{"compound": "NaCaP", "space_group": "F-43m", "method": "DFT (PBEsol)", "lowest optical phonon at the zone centre (negative if imaginary) [cm⁻¹]": 205.3, "mean electronic relative permittivity": 6.088, "long-wavelength refractive index (mean over directions)": 2.467, "birefringence (extraordinary less ordinary index)": 0.000}
{"compound": "HfAuIn", "space_group": "F-43m", "method": "MS0", "electron effective mass [m_e]": 0.37}
{"compound": "SrCuNiP2", "space_group": "I-4m2", "method": "DFT (PBEsol)", "remark": "without LO-TO splitting", "highest zone-center phonon [cm-1]": 318}
{"compound": "Sn2CGe", "space_group": "I-42d", "method": "PET-OMAD-S (machine-learned potential)", "shear modulus (Hill average) [GPa]": 49.29, "Young's modulus (Hill average) [GPa]": 122.7, "elastic constant C11 [GPa]": 128.9, "elastic constant C12 [GPa]": 56.19, "elastic constant C13 [GPa]": 59.02, "elastic constant C33 [GPa]": 114.8}
{"compound": "Nb3ZnPt4", "space_group": "I4/mmm", "method": "r2SCAN+SOC", "formation energy [eV/atom]": -0.55}
{"compound": "InGa2Sb2As", "space_group": "Imm2", "method": "PBE0+SOC", "calculated band gap [eV]": 0.98}
{"compound": "ScIrGa5", "space_group": "P4/mmm", "method": "PET-OMat-S (machine-learned potential)", "shear modulus (Hill average) [GPa]": 40.48, "Young's modulus (Hill average) [GPa]": 106.1, "elastic constant C11 [GPa]": 155.2, "elastic constant C12 [GPa]": 48.16, "elastic constant C13 [GPa]": 70.00, "elastic constant C33 [GPa]": 152.4}
{"compound": "Ti5Pd", "space_group": "Cmmm", "system": "uniaxial ε_[100] = +3%, ε⊥ = 0", "method": "BEEF-vdW", "density of states within about 0.2 eV of the Fermi level [states/eV per atom]": 1.607, "energy relative to the unstrained cell [meV/atom]": 7.213, "uniaxial stress, positive in tension [GPa]": 4.934}
{"compound": "PbZn3Hg2S5Se", "space_group": "Cm", "method": "hybrid DFT (HSE06)", "calculated band gap [eV]": 1.54}
{"compound": "PtIr3Ge2Si2", "space_group": "Amm2", "method": "DFT (PBEsol)", "bulk modulus [GPa]": 220}
{"compound": "CaO", "space_group": "P6_3/mmc", "method": "DFT-LDA", "bulk modulus [GPa]": 103, "measured": "CaO (NaCl type, Fm-3m): bulk modulus 110 GPa"}
{"compound": "SiF3", "space_group": "Fm-3m", "method": "hybrid DFT (HSE06)", "remark": "doubtful: it includes the strain energy of another functional's geometry", "formation energy [eV/atom]": -2.66}
{"compound": "RbPdO6Br", "space_group": "P312", "method": "r2SCAN+D3(BJ)-ATM", "remark": "doubtful", "hole mass (harmonic mean over directions) [m_e]": 5.694}
{"compound": "MgZnTe2", "space_group": "Pmn21", "method": "DFT (PBEsol)", "static dielectric constant": 9.6}
{"compound": "KF3", "space_group": "R-3m", "method": "DFT (PBEsol)", "elastic constant C33 [GPa]": 81.02, "elastic constant C44 [GPa]": 8.40, "Poisson's ratio (Hill average)": 0.306, "longitudinal speed of sound in a polycrystal [km/s]": 3.912, "transverse speed of sound in a polycrystal [km/s]": 2.069, "elastic Debye temperature [K]": 281.3}
{"compound": "TlBiS2", "space_group": "R-3m", "system": "at p = 0.5 GPa", "method": "DFT (r2SCAN)", "lattice constant a [Å]": 4.109, "lattice constant c [Å]": 22.17, "density [g/cm³]": 7.340, "mean distance to the nearest neighbour [Å]": 2.928, "shortest distance from Tl to its first shell of neighbours [Å]": 3.188, "longest distance from Tl to its first shell of neighbours [Å]": 3.188, "measured": "TlBiS2 (R-3m) at ambient pressure: a = 4.104, c = 21.872 Å (295 K, diffraction)"}
{"compound": "Sc2Zr2BiSb", "space_group": "I4mm", "method": "DFT (PBEsol)", "lowest optical phonon at the zone centre (negative if imaginary) [cm⁻¹]": 71.38}
{"compound": "Ta2Zr2GeSi", "space_group": "P4mm", "method": "hybrid DFT (HSE06)", "calculated band gap [eV]": 0.00}
{"compound": "Al3BN4", "space_group": "P-43m", "system": "at 1.5 GPa", "method": "HSE06+BSE", "refractive index at 589 nm with excitons": 2.218}
{"compound": "MnCo5Pd2", "space_group": "I4/mmm", "method": "DFT (PBEsol)", "lowest optical phonon at the zone centre (negative if imaginary) [cm⁻¹]": 66.40}
{"compound": "K3RbCdAs2", "space_group": "R3m", "method": "DFT (PBEsol)", "bulk modulus [GPa]": 15}
{"compound": "Ge3Se4O2", "space_group": "P1", "system": "+2.4% biaxial strain parallel to (010)", "method": "DFT (r2SCAN)", "lattice constant a [Å]": 6.090, "lattice constant b [Å]": 5.945, "lattice constant c [Å]": 6.918, "density [g/cm³]": 4.353, "mean distance to the nearest neighbour [Å]": 2.046, "shortest distance from Ge to its first shell of neighbours [Å]": 1.775}
{"compound": "hexagonal close-packed Zn", "method": "DFT (PBEsol)", "density [g/cm³]": 7.792, "mean distance to the nearest neighbour [Å]": 2.679, "measured": "density 7.14 g/cm³ (hcp, 293 K)"}
{"compound": "Sc2Sn", "space_group": "P63/mmc", "method": "DFT (PBEsol)", "bulk modulus [GPa]": 78}
{"compound": "V2Si", "space_group": "I4/mcm", "method": "DFT (PBEsol)", "elastic constant C33 [GPa]": 345.4, "elastic constant C44 [GPa]": 126.9, "Poisson's ratio (Hill average)": 0.275, "longitudinal speed of sound in a polycrystal [km/s]": 7.862, "transverse speed of sound in a polycrystal [km/s]": 4.381, "elastic Debye temperature [K]": 618.9}
{"compound": "TiNbRu2", "space_group": "Fm-3m", "method": "DFT (PBEsol)", "lattice constant a [Å]": 6.187, "density [g/cm³]": 9.618, "mean distance to the nearest neighbour [Å]": 2.679}
{"compound": "monoclinic LaNbO4", "system": "uniaxially strained by +1.6% along [001]", "method": "DFT (PBEsol)", "static dielectric constant": 24.8, "measured": "unstrained LaNbO4 (C2/c): static permittivity 19.3 (ceramic, microwave frequency)"}
{"compound": "MgHf2Zn", "space_group": "P4mm", "method": "HSEsol+SOC", "calculated band gap [eV]": 0.00}
{"compound": "Cu2InBS4", "space_group": "I-4", "method": "DFT-LDA", "remark": "doubtful: it includes the strain energy of another functional's geometry", "energy of mixing from CuInS2 and CuBS2 in the I-42d structure [meV/atom]": 29.21}
{"compound": "Cs2MgI2Cl2", "space_group": "I4/mmm", "system": "-2.25% uniaxial strain along [100], other dimensions held", "method": "DFT (r2SCAN)", "static dielectric constant": 10.4}
{"compound": "Ti3MoC3N", "space_group": "R3m", "method": "PET-OMat-S (machine-learned potential)", "volume [Å³/atom]": 10.1}
{"compound": "Ru2PtPd", "space_group": "P4/mmm", "method": "DFT (PBEsol)", "volume [Å³/atom]": 14.0}